| Crystal | Symmetry | measured | Theory | Remark | Result |
|---|---|---|---|---|---|
| Cl5 O1 P1 | #11 | - | r2SCAN+D4 | with a line 83% as strong at 572 cm⁻¹ | strongest infrared line 1263 cm⁻¹ |
| F3 P1 S1 | #62 | - | r2SCAN+D4 | - | strongest infrared line 949 cm⁻¹; strength of the strongest infrared line 502 km/mol per formula unit; strength per volume of all the infrared lines 13.84 km/mol per Å³; highest vibration at Γ, without the longitudinal shift 1011 cm⁻¹ |
| Br2 H6 N2 | #166 | - | r2SCAN+D4 | - | strongest infrared line 3559 cm⁻¹; strength of the strongest infrared line 486 km/mol per formula unit; strength per volume of all the infrared lines 17.09 km/mol per Å³; highest vibration at Γ, without the longitudinal shift 3559 cm⁻¹ |
| B2 F2 O3 Pb1 | #45 | - | r2SCAN+rVV10 | - | strongest infrared line 937 cm⁻¹; strength of the strongest infrared line 1582 km/mol per formula unit; strength per volume of all the infrared lines 80.23 km/mol per Å³; share of the strongest infrared line in the strength of all 23 %; highest vibration at Γ, without the longitudinal shift 1142 cm⁻¹ |
| Al1 Li1 S2 | #33 | - | r²SCAN | - | strongest infrared line 446 cm⁻¹; strength of the strongest infrared line 373 km/mol per formula unit; strength per volume of all the infrared lines 22.49 km/mol per Å³; share of the strongest infrared line in the strength of all 21 %; highest vibration at Γ, without the longitudinal shift 474 cm⁻¹ |
| Ga2 S3 | #160 | Ga2 S3 (Cc): highest zone-centre phonon = 411 cm⁻¹ (powder, infrared spectroscopy) | r²SCAN | - | strongest infrared line 251 cm⁻¹; strength of the strongest infrared line 808 km/mol per formula unit; strength per volume of all the infrared lines 16.65 km/mol per Å³; share of the strongest infrared line in the strength of all 47 %; highest vibration at Γ, without the longitudinal shift 429 cm⁻¹ |
| Cd2 Se1 Te1 | #160 | - | r2SCAN+rVV10 | - | strongest infrared line 149 cm⁻¹; strength of the strongest infrared line 280 km/mol per formula unit; strength per volume of all the infrared lines 4.57 km/mol per Å³; share of the strongest infrared line in the strength of all 49 %; highest vibration at Γ, without the longitudinal shift 177 cm⁻¹ |
| B1 O3 W1 | #167 | - | PBEsol+U | - | strongest infrared line 1234 cm⁻¹; strength of the strongest infrared line 2836 km/mol per formula unit; strength per volume of all the infrared lines 78.85 km/mol per Å³; share of the strongest infrared line in the strength of all 70 %; highest vibration at Γ, without the longitudinal shift 1270 cm⁻¹ |